- TaGeSi (space group I4mm), -2% uniaxial strain along [110]: PBEsol electronic density of states at the Fermi level N(EF) 0.272 states/eV per atom, mean Fermi speed 7.755 10⁵ m/s, E_strained − E_unstrained 7.536 meV atom⁻¹, uniaxial normal stress (compression negative) -8.061 GPa
- PtTe2 (space group P-3m1): LDA electronic density of states at the Fermi level N(EF) 0.458 states/eV per atom, mean Fermi speed 5.650 10⁵ m/s
- cesium rubidium iron arsenide (CsRbFe4As4) (space group Cmmm, no. 65), under biaxial strain of -1.2% in the (100) plane: LDA electronic density of states at the Fermi level N(EF) 0.932 states/eV per atom, spin polarization around the Fermi energy -73.50 %, largest local spin magnetic moment μ_spin 1.007 Bohr magnetons
- AlZr3HfYN2 (space group P3m1, no. 156), external pressure of 5 GPa: PBEsol electronic density of states at the Fermi level N(EF) 0.592 states/eV per atom
- CdI2-type ZrTe2: rVV10 electronic density of states at the Fermi level N(EF) 0.315 states/eV per atom, mean Fermi speed 3.977 10⁵ m/s
- ScAg4 intermetallic (space group I4/m, no. 87): PBE electronic density of states at the Fermi level N(EF) 0.362 states/eV per atom
- vanadium manganese carbide (VMn7C2) (space group P4/mmm, no. 123): PBEsol (remark: doubtful) electronic density of states at the Fermi level N(EF) 0.851 states/eV per atom, spin polarization around the Fermi energy -30.25 %, largest local spin magnetic moment μ_spin 2.705 Bohr magnetons
- gold arsenide (Au5As) (space group R32, no. 155): PBEsol electronic density of states at the Fermi level N(EF) 0.309 states/eV per atom
- NbMoS2Se2 (space group P-6m2, no. 187): PBE electronic density of states at the Fermi level N(EF) 0.501 states/eV per atom
- TiWCN (space group P-3m1, no. 164), under biaxial strain of +1.5% in the (0001) plane, other dimensions fixed: PBEsol electronic density of states at the Fermi level N(EF) 0.694 states/eV per atom, E_strained − E_unstrained 9.029 meV atom⁻¹, direction-averaged in-plane stress σip (positive for tension) 9.446 GPa
- AlW3 (space group Fm-3m): LDA electronic density of states at the Fermi level N(EF) 0.826 states/eV per atom, mean Fermi speed 4.864 10⁵ m/s
- EuPtAlGa2 (space group Imm2): PBEsol electronic density of states at the Fermi level N(EF) 0.681 states/eV per atom, spin polarization around the Fermi energy 41.09 %, largest local spin magnetic moment μ_spin 6.646 Bohr magnetons
- HfCr2 intermetallic (space group Fd-3m, no. 227): revPBE electronic density of states at the Fermi level N(EF) 0.609 states/eV per atom
- tin germanide (SnGe) (space group P6_3mc, no. 186), external pressure of 0.5 GPa: PBE electronic density of states at the Fermi level N(EF) 0.020 states/eV per atom
- hcp Ni (space group P6_3/mmc, no. 194), relaxed from hcp: LDA electronic density of states at the Fermi level N(EF) 2.122 states/eV per atom, mean Fermi speed 2.102 10⁵ m/s, spin polarization around the Fermi energy -83.70 %, largest local spin magnetic moment μ_spin 0.621 Bohr magnetons; vs measured: Ni (Fm-3m): ordered moment 0.6 μB (for Ni, reduced to saturation at 0 K)
- cobalt silicide (CoSi) (space group Pnma, no. 62): PBE electronic density of states at the Fermi level N(EF) 0.624 states/eV per atom
- zirconium carbide (Zr3C) (space group R-3c, no. 167), lattice fixed to that of Zr3O: r2SCAN electronic density of states at the Fermi level N(EF) 0.808 states/eV per atom
- PtPdZn2 intermetallic (space group Pmmm, no. 47), under biaxial strain of +2% in the (001) plane: r2SCAN electronic density of states at the Fermi level N(EF) 0.194 states/eV per atom, mean Fermi speed 11.47 10⁵ m/s
- InAlC (space group F-43m): PBEsol electronic density of states at the Fermi level N(EF) 0.282 states/eV per atom
- cubic RuBaO3: r2SCAN electronic density of states at the Fermi level N(EF) 0.241 states/eV per atom, spin polarization around the Fermi energy -56.64 %, largest local spin magnetic moment μ_spin 1.308 Bohr magnetons
- CsCl-type MnV, under biaxial strain of -3% in the (001) plane, other dimensions fixed: PBEsol electronic density of states at the Fermi level N(EF) 0.303 states/eV per atom, mean Fermi speed 5.983 10⁵ m/s, E_strained − E_unstrained 46.97 meV atom⁻¹, direction-averaged in-plane stress σip (positive for tension) -23.00 GPa
- SbO2 (space group Fm-3m, no. 225): PBE electronic density of states at the Fermi level N(EF) 0.522 states/eV per atom, mean Fermi speed 3.605 10⁵ m/s
- Ni6PSn2 (space group P-62m, no. 189), lattice fixed to that of Ni6BSn2: r2SCAN electronic density of states at the Fermi level N(EF) 0.222 states/eV per atom
- strontium iron oxide (SrFeO2) (space group P4/mmm, no. 123): r2SCAN electronic density of states at the Fermi level N(EF) 0.968 states/eV per atom, mean Fermi speed 1.427 10⁵ m/s, spin polarization around the Fermi energy -99.70 %, largest local spin magnetic moment μ_spin 3.587 Bohr magnetons; vs measured: ordered moment 3.6 μB (for Fe, at 10 K, by neutron diffraction, on a powder)